Calculated properties

DFT-r2SCAN gives AgRbGeF<sub>6</sub> (P3m1) a calculated band-gap energy of 3.4 eV. DFT-PBE predicts that Fe<sub>8</sub>TaHf<sub>3</sub> (P3m1) has a formation energy of -0.3 eV atom⁻¹. DFT-PBE gives TiSiO4 (P-6m2) (-0.5% uniaxial strain along [11-20]) a strain energy E<sub>s</sub> of 0.147 meV atom⁻¹ and a longitudinal stress in uniaxial tension (+) or compression (−) of -0.383 GPa. PET-OMat-S+D3(BJ) (machine-learned potential) predicts that VNb<sub>2</sub>TaO<sub>10</sub> (Pm) has a minimum optical phonon frequency ω<sub>min</sub> at the Γ point (imaginary modes negative) of 14.45 cm-1. PW91 predicts that a sheet of GeSe2 has a vacuum work function of 5.7 eV. DFT-PBEsol gives MoW<sub>3</sub>Si<sub>8</sub> (P2/m) (biaxially strained by -3.6% in the (010) plane) an atomic volume of 13 Å³ per atom. DFT-PBEsol gives GaIn<sub>3</sub>PSb<sub>3</sub> (Pmm2) (biaxially strained by +0.75% in the (001) plane) a strain energy E<sub>s</sub> of 0.746 meV atom⁻¹ and a mean in-plane stress σ<sub>∥</sub> (positive = tensile) of 0.514 GPa. HSE06@PBE gives willemite-II silicon nitride (I-43d) a calculated band-gap energy of 5.6 eV. When Si3N4 (amorphous) is measured, the band gap is 5.0 eV (stoichiometric). DFT-PBEsol predicts that anatase titanium dioxide (under uniaxial strain of -1.2% in the [001] direction) has a cell parameter a of 3.786 angstrom, a length of lattice vector c of 9.438 angstrom, a crystal density of 3.921 g/cm^3, an avg. NN distance r<sub>NN</sub> of 1.932 angstrom, a shortest center-to-vertex distance in the O coordination polyhedron of 1.932 angstrom and a distance from oxygen to the furthest atom in its first coordination sphere of 1.974 angstrom. In the lab, unstrained TiO2 (anatase, I41/amd) shows a = 3.78, c = 9.51 Å (300 K) and a density of 3.89 g/cm³. DFT-r2SCAN predicts that cristobalite-type boron phosphate (I-4) (under uniaxial strain of -1% in the [110] direction) has an effective mass of electrons of 0.56 mₑ. DFT-PBEsol gives Ta2NbGe3Si3 (C2) (+1.5% uniaxial strain along [100]) a cell parameter a of 4.923 angstrom, a b-axis lattice constant of 8.388 angstrom, a length of lattice vector c of 6.637 angstrom, a crystal density of 9.174 g/cm^3, an avg. NN distance r<sub>NN</sub> of 2.599 angstrom and a shortest center-to-vertex distance in the Ge coordination polyhedron of 2.603 angstrom. DFT-PBE gives AgInO (P4/mmm) an atomic volume of 18 Å³ per atom.